Simulation summary

compound; space group; system; method; remark; result; experimental value
titanium niobium carbide Ti₅NbC₄; C2/m, No. 12; interstitial He atom; r2SCAN; -; "binding energy of an extra helium atom to the host lattice -2.33 eV; volume change on inserting one He atom 3.2 Å³; change in total magnetic moment of the cell on adding one He atom -3.48 μB"; -
Aurivillius-phase SrBi2Ta2O9; Cmc21; Zr on Ta's site; derived from HSE06, and from the study of a defect (r2SCAN, against HSE06's band edges); -; energy distance of the dopant acceptor level from the valence or conduction band edge, whichever is closer 0.80 eV; -
indium gallium oxide In₃GaO₆; Ia3̄, No. 206; interstitial Ag atom; the study of a defect (r2SCAN, against HSE06's band edges); -; "defect formation energy E_f (E_F at midgap, most favorable chemical potentials) 2.15 eV; mid-gap formation enthalpy ΔH_f of the Ag interstitial (Δμ_Ag = 0 relative to the element) 2.15 eV"; -
Bi5CuS8; C2; -; r2SCAN; -; "theoretical density 6.54 g cm⁻³; decomposition energy (negative if stable) 10 meV per atom; cohesive energy 3.16 eV atom⁻¹"; -
chalcopyrite magnesium silicon arsenide; -; -; DD-r2SCANH with spin-orbit coupling; -; excess of the smallest direct bandgap over the fundamental bandgap at the DD-r2SCANH level 0.00 eV; -
beta-Sr2SiO4; P21/c; (100) surface; r2SCAN; -; surface formation energy 0.97 J/m²; -
BaCo₂(PO₄)₂; P3̄, No. 147; -; r2SCAN+U; -; "largest atom-resolved magnetic moment 2.50 μB; μ_0M_s 0.00 T; energy change from FM to the most stable non-FM ordering -2 meV per magnetic atom"; -
Li₄GaTiSi₂O₈(PO₄); Cc, No. 9; -; r2SCAN; -; "theoretical density 3.17 g cm⁻³; decomposition energy (negative if stable) 109 meV per atom; cohesive energy 5.54 eV atom⁻¹"; -
Sr₃ZnTa₂O₉ (strontium zinc tantalate); P3̄m1, No. 164; -; r2SCAN; -; heat of formation -3.10 eV atom⁻¹; -
copper beryllium indium sulfide CuBe₂InS₄; I4̄2m, No. 121; (101) slab; r2SCAN; -; surface formation energy 0.58 J/m²; -
orthorhombic PtSi; Pnma; (011) surface; RPBE; -; CO adsorption energy (RPBE) -0.39 eV; -
Y₂Ge₂O₇ (yttrium digermanate); P2₁/m, No. 11; -; HSE06; -; calculated band gap 5.60 eV; -
D022 TaPd₃; I4/mmm, No. 139; -; LDA; -; heat of formation -0.54 eV atom⁻¹; formation enthalpy = -144.4 kJ/mol (direct synthesis calorimetry at 1473 K)
barium hafnium titanium oxide Ba₂HfTiO₆; Fm3̄m, No. 225; spin polarization neglected; r2SCANh; -; heat of formation -3.55 eV atom⁻¹; -
MgRh₃ intermetallic; Pm3̄m, No. 221; (221) slab; r2SCAN; -; surface formation energy 1.91 J/m²; -
sodium indium sulfide Na₃InS₃; C2/c, No. 15; (010) slab; r2SCAN+rVV10; -; surface formation energy 0.38 J/m²; -
hafnium telluride Hf₃Te₂; I4/mmm, No. 139; -; r2SCAN+rVV10; -; "ionisation energy of a free-standing layer 4.08 eV; vacuum potential step across an isolated monolayer 0.00 eV; calculated E_g(monolayer) − E_g(bulk) 0.00 eV; total magnetic moment per area of an isolated single layer 0 μB per nm²; E_exf 28.4 meV/Å²"; -
YZrRu₂ intermetallic; P4/mmm, No. 123; (211) slab; r2SCAN; -; work function 3.35 eV; -
FeSi2; Cmce; -; G0W0 with the Wannier-Mott model (from r2SCAN); with the binding by the Wannier-Mott model; "calculated E_g^opt (G0W0+BSE) 1.17 eV; lowest G₀W₀-BSE excitation energy at Q = 0 1.19 eV"; band gap = 0.88 eV (thermal gap extrapolated to 0 K, intrinsic resistivity)
Y32N31; Pm-3m; no spin; r2SCAN; -; "theoretical density 5.79 g cm⁻³; cohesive energy 6.38 eV atom⁻¹; N(E_F) 0.069 per eV per atom"; -
hafnium vanadium phosphide HfVP; Pnma, No. 62; (001) slab; r2SCAN; -; work function 4.04 eV; -
Fe₂NiPt₄Cu intermetallic; P4mm, No. 99; -; r2SCAN; -; lowest formation energy of an A_B + B_A antisite defect pair -0.54 eV; -
V₃SiC₂; P6₃/mmc, No. 194; interstitial B atom; PBEsol; -; "binding energy of an extra boron atom to the host lattice -1.34 eV; volume change on inserting one B atom 3.2 Å³; change in total magnetic moment of the cell on adding one B atom 0.00 μB"; -
Cu₂AlBSe₄; I4̄, No. 82; (101) slab; HSE06, as a correction to r2SCAN+rVV10; -; "ionization energy (HSE06) 5.75 eV; EA (HSE06) 3.12 eV"; -
ZnGaSbTe; R3m, No. 160; neutral Te vacancy, Te-rich regime; r2SCAN+rVV10; -; ΔE_f 3.29 eV; -
Zr₂VAl₃ intermetallic; R3̄m, No. 166; (022̄1) slab; PBEsol; -; surface formation energy 1.97 J/m²; -
ZnAlSbTe; R3m, No. 160; -; r2SCANh; -; cell volume per atom 28.9 Å3/atom; -
Hg2GeSe4; I-4; -; r2SCANh; -; cell volume per atom 27.1 Å3/atom; volume = 25.87 Å³/atom (150 K, diffraction)
CoNi7Si8; P-1; dilute Sb solute; r2SCAN; -; "solution energy of Sb relative to its pure element 1.28 eV; Sb solution enthalpy at saturation 1.28 eV; ΔV per Sb atom 10.0 Å³"; -
zinc blende GeSi; F4̄3m, No. 216; -; RPBE; −0.63 eV on another face; RPBE adsorption energy of H -0.42 eV; -
Mg₈Sn₇GeAs₁₆; I4̄, No. 82; -; HSEsol; -; total magnetic moment per atom 0.00 μB per atom; -
Tb₃Pt₄Ga₄ intermetallic; Immm, No. 71; -; r2SCAN; -; compression modulus 129 GPa; -